Computed values

| Crystal | Space group | Case | Functional | Remark | Result | experiment |
|---|---|---|---|---|---|---|
| rock-salt SrTe | Fm-3m | +2.4% biaxial strain in the (110) plane | DFT (PBE) | doubtful | electron effective mass 0.37 m_e | - |
| trigonal In2AlN3 | P3m1 | - | DFT (PBEsol) | without LO-TO splitting | ω_max(Γ) 733 cm^-1 | - |
| half-Heusler TaFeSb | - | - | PET-OMat-S+D3(BJ) (machine-learned potential) | - | lowest optical phonon frequency at Γ (imaginary shown as negative) 184.1 cm^-1; lattice thermal conductivity at 300 K, averaged over x, y and z 27.31 W/(m K); orientation-averaged phonon thermal conductivity at 300 K for isotopically pure material 27.52 W/(m K) | thermal conductivity = 8.8 W/(m K) (polycrystal, 295 K, laser flash) |
| tetragonal YPd2Si2 | I4/mmm | - | DFT (PBEsol) | - | average DOS within approximately ±0.2 eV of the Fermi level 0.498 states/eV per atom; direction-averaged Drude plasma frequency 5.421 eV; ωp (basal plane) 4.604 eV; free-carrier plasma energy in the c direction 6.765 eV; ρ × λ (directional average) 11.03 10⁻¹⁶ Ω m²; in-plane ρλ product 14.48 10⁻¹⁶ Ω m² | - |